DFT results

Formula & Symmetry & Functional & Mean atomic volume [Å³/atom] & measured \\
\hline
C₂₀H₁₉NO₄ & P-1, #2 & rVV10 & 9.3 & volume 9.79 Å³/atom (173 K, diffraction) \\
Li₆PO₅F & F-43m, #216 & GGA-PBEsol & 10.3 & - \\